Simulation summary

crystal	symmetry	system	theory	volume [Å^3/atom]	lab value
wurtzite cadmium selenide	-	-	GGA-PBEsol	28	volume 28.05 Å³/atom (diffraction)
ordered Hf0.5Ti0.5N	Pmmn	-	GGA-PBEsol	10	-
ordered InTe0.5S0.5	Ima2	-2.4% (001) biaxial strain	PET-MAD-S 1.6 (machine-learned potential)	29	-
ordered Cd0.5Hg0.5S	P3m1	-	DFT-LDA	24	-
PbBi2ZrO6	R3	R3 order with 100% unlike pairs	SevenNet-0+D3(BJ) (machine-learned potential)	16	-
tetradymite-type Sb2SeTe2	-	-0.8% (0001) biaxial strain	r²SCAN+D3(BJ)	31	unstrained Sb2SeTe2 (R-3m): volume 30.32 Å³/atom (302 K, diffraction)
TiVSi2	Pmmm	-	GGA-PBE	14	-
AlB2P3	P3m1	-	PET-MAD-S 1.6 (machine-learned potential)	14	-
Ti6CN5	P2/m	-	MACE-MPA-0 (machine-learned potential)	10	-
ordered Si0.5Ge0.5	P-3m1	-	revPBE	22	-
CsAu3O2	P-3m1	-	GGA-PBE	29	-
W2Mo2S7Se	P3m1	at 1.5 GPa	PET-OMat-S+D3(BJ) (machine-learned potential)	17	-